First-principles data

PBEsol predicts that In7Pb5 (space group Pmm2) (+2.25% biaxial strain in the (001) plane, other dimensions held) has a density of states within about 0.4 eV of the Fermi energy of 0.484 states/eV per atom and a mean in-plane stress σ_∥ (positive = tensile) of 1.951 GPa.
r2SCAN gives Zn2Hg2SeTe3 (space group Cm) an average volume per atom of 30 Å³ per atom.
PBEsol gives K₂MgGeS₄ (space group I4̄2m, no. 121) (remark: doubtful) a hole conductivity effective mass (directional harmonic mean) of 1.017 m_e.
PBEsol+SOC gives ScRh₂CoB (scandium rhodium cobalt boride) (space group P4/mmm, no. 123) a magnetic moment per atom of 0.2 μ_B/atom.
r²SCAN+D3(BJ) predicts that SiHBr₃ (space group P6₃, no. 173) has a lowest zone-center optical phonon frequency (negative if imaginary) of 32.05 cm^-1.
PBEsol predicts that BaAg₂Ga intermetallic (space group R3̄m, no. 166) has an average volume per atom of 26 Å³ per atom.
AK13 predicts that Cu₂AlBO₄ (space group I4̄, no. 82) (remark: doubtful) has an average high-frequency dielectric constant of 4.065 and a polarization-averaged long-wavelength refractive index of 2.016.
PET-OMat-S (machine-learned potential) predicts that HfNi₂Si₂ (hafnium nickel silicide) (space group I4/mmm, no. 139) has an average volume per atom of 14 Å³ per atom.
DD-r²SCANH gives C₆H₈N₃O₅Re (space group P1̄, no. 2) (2 GPa) a theoretical minimum direct band gap of 5.626 eV.
PBEsol gives MoCd₆ intermetallic (space group Fm3̄m, no. 225) a bulk elastic modulus of 87 GPa.
PBEsol gives GeBi₂S₂Te₂ (space group Imm2, no. 44) an average volume per atom of 29 Å³ per atom.
HSE06 gives Ba2LaNbO6 (space group C2/m) an average volume per atom of 16 Å³ per atom. In experiments on Ba2LaNbO6 (C2/m), the volume is 16.10 Å³/atom (diffraction).
TASK gives In3GaS4 (space group Cm) (+2% biaxial strain in the (100) plane) a theoretical E_g of 1.6 eV.
r²SCAN+D3(BJ)+SOC gives C₂H₃AuClN (space group P2₁/m, no. 11) a theoretical E_g of 3.5 eV.
r2SCAN gives IrPtAg₂Al₄ intermetallic (space group P4mm, no. 99) a density of states within about 0.2 eV of the Fermi energy of 0.266 states/eV per atom.
sX-LDA predicts that Mg₂LaNbO₆ (magnesium lanthanum niobium oxide) (space group C2/m, no. 12) has a theoretical minimum direct band gap of 4.336 eV.